According to r²SCAN, B₄Ta₃ [Immm] (+1.2% equibiaxial strain in (001)) has a largest Ta–ligand distance in the first coordination shell of 2.524 angstrom and an out-of-plane strain ε⊥ for the (001) orientation of -0.636 %.
As measured, unstrained Mn4N (Pm-3m) has a saturation moment per atom of 0.192 μB (0 K). According to HSE06, Mn₄N [Pm3̄m] (-1.6% uniaxial deformation along [111]) has a magnetic moment per atom of 3.1 μB/atom.
According to PBEsol, I₂MgO₂Sr₂ [C2/m] has a computed band-gap energy of 3.4 eV.
At the r²SCAN level, Al₃Hf₄ [P6/mmm] (+1.5% equibiaxial strain in (0001)) shows an atomic volume of 19 A^3/atom.
According to r²SCAN, AsAuZn [P6₃mc] has a frequency of the lowest Γ-point optical mode (negative values denote imaginary frequencies) of 32.15 cm⁻¹.
At the LDA level, Fe5GaSn2 [I4/mmm] (remark: doubtful: it relaxed to a cell whose proportions differ from the given one's by over 8%) shows a ΔHf of 0.1 eV/atom.
At the SevenNet-0 (machine-learned potential) level, Co₄MnNi [P2/m] shows a bulk modulus of 134 GPa.
According to HSE06, Ti5Se4 [I4/m] (at 5 GPa) has a computed band-gap energy of 0.0 eV.
Experimentally, CaF2 (Fm-3m) at ambient pressure has a band gap of 12.0 eV. According to r²SCAN, CaF₂ [P6₃/mmc] (P = 8 GPa) has a computed band-gap energy of 7.2 eV.
At the LDA level, O₃SrTi [Amm2] (remark: doubtful) shows a structural energy difference relative to the P4mm form of -0.06 meV per atom.
According to optPBE-vdW, FeRe₃ [P6₃/mmc] has a computed band-gap energy of 0.0 eV.
According to PBEsol, Ag₈Li [P3̄m1] (-2.25% uniaxial deformation along [0001]) has an atomic volume of 16 A^3/atom.
According to r2SCAN+D4, p-chloranil (C₆Cl₄O₂) has a computed minimum vertical band gap of 1.734 eV.
According to optPBE-vdW, CO [Fm3̄m] has a ΔHf of 2.1 eV/atom.
According to HSE06, ordered ZnGa₀.₅Al₀.₅ [C2/m] (+2.4% equibiaxial strain in (001)) (remark: doubtful) has an E(ε) − E(0) of 8.140 meV per atom.
According to SOGGA, Lu₂O₅Sr₂ [P4/mmm] has a ΔHf of -3.0 eV/atom.
At the r²SCAN level, Mo₅V₃ [Im3̄m] shows a DOS near EF (about ±0.2 eV) of 0.522 states/eV per atom, a Voigt–Reuss–Hill shear modulus of 89.26 GPa, a VRH-averaged elastic modulus E of 239.1 GPa, a C11 of 436.4 GPa, a C12 of 153.9 GPa and a C44 of 65.07 GPa.
According to PBEsol, IKNiO₆ [P312] (+1.2% uniaxial deformation along [0001]) has an atomic volume of 15 A^3/atom.
At the HSE06 level, Br₂Cu₂I₂Zn [P1] shows a CBM effective mass of 0.26 m_0.
At the HSE06+D3(BJ) level, Nb₂Se₆W [C2/m] shows a ΔHf of -0.8 eV/atom.
According to r2SCAN+rVV10, HfSTe [P2/m] has a shortest interatomic distance involving Hf of 2.535 angstrom.
According to PBEsol+DMFT, F₃H₆O₃V [R3m] (P = 3 GPa) has a max. long-lived d moment (PM state) of 1.977 μ_B and a highest instantaneous on-site magnetic moment of the d electrons of 2.128 μ_B.
According to GLLB-SC, BeCd₄S₅ [I4̄] (+2.25% equibiaxial strain in (001)) has a computed minimum vertical band gap of 2.764 eV.
At the r²SCAN level, Mg₂O₈Sb₂Sr [R3̄] shows a CBM effective mass of 0.38 m_0.